Computed values

SnSTe, nanosheet by r2SCAN (remark: doubtful) => WF 5.12 eV
cubic SrNbO<sub>3</sub> by PBEsol => formation energy per atom -2.97 eV/atom
Bi<sub>2</sub>RuAlO<sub>6</sub> (Fm-3m, no. 225) by PBE (remark: doubtful) => net magnetic moment μ 0.08 μB/atom
FeSb<sub>2</sub>O<sub>4</sub> (P4<sub>2</sub>/mbc, no. 135) by PBE+U => lattice parameter a 8.793 Å, lattice parameter c 6.045 Å [experimental value: a = 8.616, c = 5.921 Å (powder)]
MnFePtNi9 (Amm2) by r2SCAN (remark: doubtful: it includes the strain energy of another functional's geometry) => formation energy per atom -0.12 eV/atom
SiO2 (I41/amd) by SevenNet-l3i5 (machine-learned potential) => ΔE (vs. I-42d phase) 277.5 meV/atom
ZrTi<sub>3</sub>O<sub>8</sub> (P-4m2, no. 115), -3.6% equibiaxial strain in (110) by r2SCAN (remark: doubtful) => reciprocal of the direction-averaged inverse hole effective mass 1.807 m_0
ReSSe (P-3m1, no. 164) by vdW-DF-cx => N(E) within ~0.2 eV of E<sub>F</sub> 0.656 states/eV per atom, Voigt–Reuss–Hill shear modulus 30.93 GPa, Young's modulus (Voigt–Reuss–Hill average) 78.65 GPa, elastic stiffness constant C<sub>11</sub> 139.7 GPa, elastic stiffness constant C<sub>12</sub> 10.05 GPa, elastic stiffness constant C<sub>13</sub> 39.44 GPa
V<sub>2</sub>Se<sub>8</sub>I (I422, no. 97), constrained to the Ta<sub>2</sub>Se<sub>8</sub>I lattice by PBE => mean distance to the closest neighbouring atom 2.488 Å, mean distance d<sub>avg</sub> of the 8 nearest atoms from the V site 2.593 Å
Ag<sub>2</sub>S (P4<sub>3</sub>2<sub>1</sub>2, no. 96) by PBEsol => cell volume per atom 19.2 Å³ per atom [experimental value: Ag2S (P21/c): volume 18.90 Å³/atom (diffraction)]
Al<sub>2</sub>PBi (R-3m, no. 166) by r2SCAN => formation energy per atom -0.06 eV/atom
NbVO<sub>5</sub> (Cm, no. 8) by PBEsol => shortest Nb–neighbor distance in the first coordination shell 1.784 Å
BiIn<sub>2</sub>SbTe<sub>6</sub> (R3m, no. 160), +2% equibiaxial strain in (001) by PBE+D3(BJ) => lattice parameter a 4.397 Å, lattice parameter c 56.96 Å, ρ<sub>calc</sub> 6.927 g/cc, mean distance to the closest neighbouring atom 3.015 Å, shortest In–neighbor distance in the first coordination shell 2.931 Å, longest In–neighbour distance in the first coordination sphere 3.139 Å
NbS<sub>2</sub>Cl<sub>2</sub> (C2/m, no. 12) by PBE+D3(BJ) => shortest Nb–neighbor distance in the first coordination shell 2.482 Å, longest Nb–neighbour distance in the first coordination sphere 2.872 Å
La<sub>2</sub>PbHfO<sub>6</sub> (R-3, no. 148), +3% biaxial strain parallel to (0001), zero out-of-plane strain by PBE => E<sub>strain</sub> 23.68 meV/atom, direction-averaged in-plane stress σ<sub>ip</sub> (positive for tension) 7.366 GPa
Mg<sub>3</sub>Zn<sub>2</sub>O<sub>5</sub> (Immm, no. 71) by PBEsol => conduction-band effective mass 0.29 m_0